Calculations on hexagonal NbW2MoSe8 (#187) with PBE+D3(BJ) yield a lattice parameter a of 3.314 Å and a c of 25.38 Å.
Calculations on Ru(Co) (site 2 of 2) in orthorhombic Co3NiSi8 (#69) (1 in 6) with DFT-PBE yield a lattice parameter a of 7.621 Å, a cell parameter along the b axis of 7.626 Å, a c of 10.90 Å, an average distance from the dopant site to its 8 nearest neighbors of 2.423 Å and a relative change in mean atomic volume of 2.372 %.
Experimentally, Hf5Ge3 (P63/mcm) has a = 7.865 Å (polycrystal, powder X-ray diffraction). Calculations on hexagonal Hf5Ge3 (#193) with DFT-PBE yield a lattice parameter a of 8.000 Å and a c of 5.569 Å.
With DFT-PBEsol, we obtain for orthorhombic Cu2NiSn (#59) a lattice parameter a of 4.273 Å, a cell parameter along the b axis of 5.232 Å, a c of 4.746 Å, a volumetric mass density of 9.531 g/cc, a nearest-neighbor distance averaged over all atoms of 2.579 Å and a min. internuclear distance of 2.548 Å.